According to r2SCAN, the samarium cobalt germanide SmCo₂Ge₂ (space group I4/mmm, tetragonal) (remark: 4f moments left out) has a magnetic moment of 0.00 Bohr magnetons per atom.
According to r²SCAN+rVV10, Zr₂O₂SeS (space group P4/nmm, tetragonal) has a shear elastic modulus of 86 GPa and a modulus of elasticity in tension of 219 GPa.
According to r²SCAN+U, Mg3Fe8Cr(SO4)8F8 (space group P-1) (remark: the magnetic order is undecided) has a magnetic moment of 0.07 Bohr magnetons per atom.
At the r2SCAN level, EuCdZn₆Ni₈(CN)₃₂ (space group I4̄, tetragonal) shows a ρ of 2.18 g cm⁻³, a ΔE vs. competing phases of 256 meV per atom and a cohesion energy of 5.43 eV atom⁻¹.
According to r2SCAN, CsTi₁₈Mo₃C₁₈O₆ (space group P6̄2m, hexagonal) has a cell volume per atom of 11.6 Å3/atom.
At the HSE06 level, the rhenium arsenide ReAs (space group P2₁3, cubic) shows a theoretical band gap of 1.17 eV.
According to r2SCAN, the (101) surface plane of lead samarium zirconium oxide PbSm₂ZrO₇ (space group P4̄m2, tetragonal) has an E_surf of 1.03 J/m².
According to r2SCAN, Y₆Mg₃O₂N₂H₂Se₆ (space group P1̄, triclinic) has a bulk modulus B_0 of 83 GPa.
According to r²SCAN+rVV10, the (101̄) surface plane of silver mercury tin selenide Ag₄Hg₃Sn₂Se₉ (space group P1, triclinic) has an E_surf of 0.34 J/m².
According to HSE06, the strontium palladium gold fluoride Sr₇Pd₈AuF₄₈ (space group P1̄, triclinic) has a theoretical band gap of 2.54 eV.
According to r²SCAN+rVV10, the sodium scandium bromide Na₃ScBr₆ (space group P2₁/c, monoclinic) has a cell volume per atom of 27.1 Å3/atom. In experiments on Na3ScBr6 (P-31c), the volume is 29.78 Å³/atom (diffraction).
At the r2SCAN level, intermetallic Pa₅Co₂₂Sn₃ (space group P3m1, trigonal) (elements: metals) shows a lowest E_f (antisite pair) of -0.40 eV.
At the HSE06 level, Ba₈O(O₂)₇ (space group C2/m, monoclinic) shows a magnetic moment of 0.00 Bohr magnetons per atom.
According to r2SCAN, Bi₄PdO₅(SO₄)₂ (space group P4̄, tetragonal) has a theoretical band gap of 0.87 eV.
At the r2SCAN level, Oᵢ in intermetallic Hf₂In (space group P6₃/mmc, hexagonal) shows a binding energy E_b of one inserted O atom of 4.13 eV, a relaxation volume of one O interstitial of 9.5 Å^3 and a net cell magnetic moment change ΔM for one added O atom of 0.00 μ_B.
At the r²SCANh level, the barium chromium niobium oxide Ba₇CrNb₁₆O₄₈ (space group Pm, monoclinic) shows a cell volume per atom of 13.8 Å3/atom.
At the r²SCAN+rVV10, against HSE06's band edges level, Be on B's site in CdAlBS4 (space group I-4) shows a depth of the impurity acceptor level above the top of the valence band of 0.99 eV and a distance of the deepest charge transition level from the closer band edge of 0.99 eV.
According to HSE06, Li2VF6 (space group P42/mnm) has a theoretical minimum direct energy gap of 3.47 eV.
According to r2SCAN, the bismuth aluminum oxide Bi₃Al₅O₁₂ (space group Ia3̄d, cubic) has a magnetic moment of 0.00 Bohr magnetons per atom.
At the r2SCAN level, the (11̄0) surface plane of Sr₁₆Bi₇PdPtSc₇O₄₈ (space group P1̄, triclinic) shows an E_surf of 1.15 J/m².
At the r2SCAN level, the (112̄1) surface plane of silver hydrogen difluoride (space group P6̄m2, hexagonal) (remark: may be polar) shows an E_surf of 0.41 J/m².
According to r2SCAN, MgAl2O4 (space group P4122) has a formation energy of -3.23 eV atom⁻¹. Experimentally, MgAl2O4 (spinel, Fd-3m) has a formation enthalpy of -552.8 kcal/mol (298 K).
According to r2SCAN, intermetallic Nb₂₀Co₃Pt₆Al (space group Pm, monoclinic) has a formation energy of -0.41 eV atom⁻¹.
According to r2SCAN, MgSeO₄·3H₂O (space group P2₁3, cubic) has a bulk modulus B_0 of 41 GPa.
At the r2SCAN level, the (203̄) surface plane of intermetallic Y₂ThNi₂ (space group C2/m, monoclinic) (ISPIN = 1) shows an E_surf of 1.03 J/m².
According to r²SCAN+rVV10, Y₂C₂Sb (space group C2/m, monoclinic) has a cell volume per atom of 19.8 Å3/atom.
At the r2SCAN level, the (101) surface plane of TlCu₁₆B₁₅S₃₂ (space group P4̄, tetragonal) (remark: may be polar) shows an E_surf of 0.34 J/m².
At the r²SCAN+rVV10 level, the francium thorium arsenide FrTh₂As₃ (space group P6₃/mmc, hexagonal) shows a cell volume per atom of 33.1 Å3/atom.
At the r2SCAN level, the bismuth magnesium oxide Bi₂Mg₆O₉ (space group P1̄, triclinic) shows a cell volume per atom of 11.6 Å3/atom.
According to r2SCAN, Y3Ni2C4I (space group Amm2) has a ρ of 5.88 g cm⁻³, a ΔE vs. competing phases of 107 meV per atom, a cohesion energy of 5.86 eV atom⁻¹ and a density of states at the Fermi energy of 0.45 per eV per atom.
According to r²SCAN+rVV10, ordered CaTe₀.₅Se₀.₅ (space group Fd3̄m, cubic) has a formation energy of -2.11 eV atom⁻¹.
At the r2SCAN level, InAl4N5 (space group Cmc21) shows a theoretical minimum direct energy gap of 3.36 eV. Experimentally, Al0.8In0.2N (alloy, P63mc) has a band gap of 4.24 eV (film, along c, 300 K, spectroscopic ellipsometry).